## LiMn2O4 (lithium manganate) (space group P41)
r2SCAN+U results
formation energy from the elements: -2.07 eV atom⁻¹
experimental value: LiMn2O4 (Fd-3m): formation enthalpy = -1381 kJ/mol (298 K)

## ScTi3Sb4 (space group Fmmm)
r2SCAN+rVV10 results
density: 6.74 g/cm3
energy above the lowest-energy combination of other phases: 15 meV per atom
cohesive energy of the solid: 4.47 eV atom⁻¹
total density of states (TDOS) at EF: 0.37 per eV per atom

## Ta3Mo12Co (space group Pm-3m)
DFT (r2SCAN) results
density: 11.51 g/cm3
energy above the lowest-energy combination of other phases: 87 meV per atom
cohesive energy of the solid: 6.03 eV atom⁻¹
total density of states (TDOS) at EF: 0.60 per eV per atom

## MnTe2O5 (space group P42/nbc)
r2SCAN+U results
maximum magnetic moment on an individual atom: 4.38 μ_B
magnetization: 0.00 T
min(E_non-FM) − EFM: -4 meV per magnetic atom

## Ni2Pd3 (space group P-3m1), (10-11) face
DFT (r2SCAN) results
surface energy per unit area: 1.71 J/m2

## Nb4SiC3 MAX phase
DFT (r2SCAN) results
α²F-weighted log-average phonon energy from r2SCAN: 24.8 meV
clean-limit London penetration depth (r2SCAN): 64 nm
ξ0 (clean limit, r2SCAN): 30 nm
r2SCAN superconducting gap anisotropy on the Fermi surface: 21 %
λep⟨(ħω)²⟩ with the r²SCAN functional: 1116 meV²

## Mn5FeAl3B6 (space group Amm2)
DFT (r2SCAN) results
formation energy from the elements: -0.39 eV atom⁻¹

## Sc5AsP3 (space group Cm)
hybrid DFT (HSE06) results
average volume per atom: 20.6 Å³ per atom